Calculated properties

BeRu₂O (P3m1) (NSP calculation) was studied in r²SCAN, where its density equals 9.08 g/cm3, its E_coh equals 6.15 eV/atom and its density of states at the Fermi energy equals 0.391 per eV per atom.

Within GGA-PBEsol, InHgMg (P4mm) (wavelength: 300, thickness: 10) is found to have a CIELAB b* of 0.00, a C*_ab of 1, a solar-weighted absorptance of a planar surface of 11 %, a T_vis (daylight, 10 nm thick film) of 18 %, a width of the energy window where the principal components of Re ε differ in sign of 0.00 eV and a polarised reflectance contrast ΔR at 300 nm of 4 points.

Within GGA-PBEsol, PdPtZn2 (P4/mmm) is found to have a mean atomic volume of 13.8 A^3/atom.

Within GGA-PBEsol, GaRbH₄ (F-43m) is found to have a mean atomic volume of 17.0 A^3/atom.

Within HSE06, of the electrons alone, at long wavelengths, PbO (lead(II) oxide) (Pbcm) is found to have an optical birefringence of 0.217 and a refractive index of 2.219. Experimentally, it has a size of the birefringence of 0.2 (massicot, at 671 nm, greatest minus least index, Li light) and a refractive index of 2.61 (mineral optics).

MgPd2Zn (P4/mmm) was studied in GGA-PBEsol, where its room-temperature resistivity equals 4.7 uOhm cm.

Within r²SCAN, Au₃Lu₂ (I4/mmm) is found to have a density of 15.21 g/cm3, an energy above the lowest-energy combination of other phases of 19 meV/atom, an E_coh of 4.69 eV/atom and a density of states at the Fermi energy of 0.44 per eV per atom.

Within r²SCAN, the (01-16) surface of CaLa4Ti4O15 (P-3c1) (remark: perhaps lowered by a distortion) is found to have an E_surf of 1.08 J m⁻².

Within r²SCAN, SrLiH₂I (P4/nmm) is found to have a density of 3.39 g/cm3 and an E_coh of 2.77 eV/atom.

Within r²SCAN, Nd₃DyB₄O₁₂ (Pm) (remark: 4f moments left out) is found to have a magnetic moment of 0.00 μB per atom.

Within r²SCAN, AlAgSeS (P3m1) is found to have an ε_elec from r2SCAN of 7.61.

GaAlO3 (R-3) was studied in HSE, where its enthalpy of formation equals -2.54 eV/atom.

Within isotropic Eliashberg theory in PBEsol, Sc3Mg5 (Im-3m) is found to have an isotropic Eliashberg T_c of 0.0 K.

Nb₂Cs₂OSe₅ (P2₁) (start: r²SCAN) was studied in G₀W₀@r2SCAN, where its minimum direct gap from r²SCAN-based G₀W₀ equals 2.12 eV and its difference between the direct and fundamental band gaps (G0W0 from r2SCAN) equals 0.14 eV.

Within r2SCAN+rVV10, TlInSeS (P63/mmc) is found to have an effective hole mass m_h* along the direction of largest mass of 1.86 m0, a vertical energy spacing from the valence band edge to the next band below of 0.82 eV, a minimum CB to CB+1 separation ΔE_min around the CBM of 0.00 eV, a minimum splitting between the top two valence bands near the VBM of 0.33 eV and an electron DOS effective mass m*_DOS (limited) of 1.39 m0.

GeIBr (Pmmn) was studied in r2SCAN+D4, where its enthalpy of formation equals -0.39 eV/atom.

Within r2SCAN+rVV10, Ag3I5 (C2) is found to have a mean atomic volume of 35.3 A^3/atom.

Within HSE, NaInBr2 (R-3m) is found to have a computed min. direct gap of 3.29 eV.

Within r2SCAN+rVV10, PdBaSb₂ (Cmcm) is found to have a mean atomic volume of 28.0 A^3/atom.

Within r2SCAN+rVV10, CoZr₃Hf₃Te₂ (P-62m) is found to have a density of 10.10 g/cm3, an energy above the lowest-energy combination of other phases of 74 meV/atom, an E_coh of 5.85 eV/atom and a density of states at the Fermi energy of 0.57 per eV per atom.

Within a calculation of effective masses (r2SCAN on HSE06's structure, without spin-orbit coupling), LiNbO3-type ZnGeO3 (R3c) is found to have a hole effective mass in the lightest direction of 2.54 m0, an effective hole mass m_h* along the direction of largest mass of 4.39 m0, a vertical energy spacing from the valence band edge to the next band below of 0.00 eV, a min[E_CB2(k) − E_CB1(k)] for k near the CBM (r2SCAN) of 3.60 eV and a minimum splitting between the top two valence bands near the VBM of 0.00 eV.

Rh₆MgP₄ (P-6m2) was studied in anisotropic Eliashberg theory in PBEsol, where its critical temperature within the anisotropic Migdal–Eliashberg formalism equals 0.9 K.

InCl (Cmcm) was studied in r2SCAN+rVV10, where its exfoliation energy equals 20.4 meV/Å^2.

Within rev-vdW-DF2, WTa₂Te₆ (P3m1) is found to have an enthalpy of formation of -0.22 eV/atom.